At the PBEsol level, ZrTi₂V (P4/mmm) shows a mean atomic volume of 17.0 A^3/atom.
According to HSE06, In₅AlN₃P₃ (P3m1) (remark: doubtful: it includes the strain energy of another functional's geometry) has a ΔH_f of -0.11 eV per atom.
According to r2SCAN, Au5Sn (P2/m) has a Debye temperature from elastic constants of 112.7 K.
At the HSE06 level, chalcopyrite magnesium silicon arsenide (ε_biax = -4.5% in the (100) plane) shows a calculated band gap E_g of 1.51 eV. In the lab, unstrained MgSiAs2 (I-42d) shows an optical gap of 1.83 eV (at an unstated temperature).
At the PBEsol level, Zn₃Ga₃Si₂TaO₁₄ (P321) shows an electron effective mass m* of 0.33 m₀.
At the r2SCAN level, Hf2AuNiCu2In2 (P-4m2) shows a mass per unit volume of 12.13 g/cm³, a mean distance to the closest neighbouring atom of 2.757 Å, a cell length a of 4.496 Å, a lattice constant c of 6.565 Å and a Hf-site bond length averaged over the 14 nearest neighbours of 2.968 Å.
According to PET-OMat-S (machine-learned potential), Cd5S4Se (I4/m) has a ΔH_f of -0.50 eV per atom.
According to r2SCAN, Pt₂Ge₂TeSe (P2₁) (uniaxially strained by +1% along [010]) has a ΔE vs. the undeformed cell of 1.284 meV atom⁻¹ and a uniaxial tensile stress (negative in compression) of 2.188 GPa.
According to PBEsol, TaGaF₃ (Pm-3m) (remark: doubtful: a missing or small moment may come from starting with too little spin, or none) has a DOS within ~0.4 eV of E_F of 1.006 states/eV per atom.
According to r2SCAN+D3(BJ), C6H6N4O2 (P-1) (-1% biaxial strain in the (100) plane) has a ΔE vs. the undeformed cell of 0.259 meV atom⁻¹ and an average in-plane normal stress (+ tensile, − compressive) of -0.542 GPa.
According to PBE, Co3Zn2Sn (P-3m1) has a magnetic moment per atom of 0.00 μB/atom.
According to HSE06, Ta₄C₃P (R-3m) has a ΔH_f of -0.70 eV per atom.
According to SevenNet-0 (machine-learned potential), ScTiTaO₆ (P-31c) has a B_0 of 162 GPa.
According to r2SCAN-L, CoSnAl2 (Cmcm) has a calculated band gap E_g of 0.00 eV.
According to PBEsol, TaW₅Nb (Fmm2) (remark: without LO-TO splitting) has a maximum zone-center phonon frequency (no LO-TO splitting) of 232 cm^-1.
According to r2SCAN+D4, In₂SeS (P-6m2) (ε_biax = +1% in the (0001) plane) has a mean atomic volume of 28.6 A^3/atom.
According to r2SCAN, layered perovskite strontium orthotitanate (shear strain of +1.5% between the [110] and [001] directions) (remark: doubtful) has an electron effective mass m* of 0.65 m₀.
According to rev-vdW-DF2, CdSn₃O₄ (P4mm) has an electron effective mass m* of 0.95 m₀.
According to r2SCAN, Mo3RuIrPt (Amm2) (-2.4% uniaxial strain along [001]) has a DOS within ~0.4 eV of E_F of 0.764 states/eV per atom and a uniaxial tensile stress (negative in compression) of -7.808 GPa.
According to LDA, CrMn₂AuN (P4/mmm) (remark: doubtful) has a DOS within ~0.2 eV of E_F of 1.117 states/eV per atom, a spin polarization near E_F of -12.52 % and a largest single-site spin moment (m_max) of 2.370 μ_B.
At the HSE06+D3 level, LuGaCl₆ (C2) shows a strong-absorption onset (α = 10 μm⁻¹) of 5.404 eV, an optical reflectance for 589 nm light of 8.003 %, a 589 nm refractive index of 1.789, an extinction coefficient k at 589 nm of 0.000, a 193 nm refractive index of 1.961 and an extinction coefficient k at 193 nm of 0.217.
At the MACE-MPA-0 (machine-learned potential) level, Zr₃Se (Cmcm) (+4.5% uniaxial deformation along [010], cell otherwise fixed) shows a ΔE vs. the undeformed cell of 21.54 meV atom⁻¹ and a uniaxial tensile stress (negative in compression) of 6.784 GPa.
According to r2SCAN, HfMnIrSn (F-43m) has a second-order elastic constant C44 of 118.8 GPa, a VRH Poisson's ratio of 0.273, an isotropic aggregate V_P of 5.056 km/s, a transverse elastic wave velocity in the polycrystal of 2.824 km/s and a Debye temperature from elastic constants of 371.1 K.
At the r2SCAN level, Au₇AgCuSn₃ (Imm2) shows a mean atomic volume of 18.5 A^3/atom.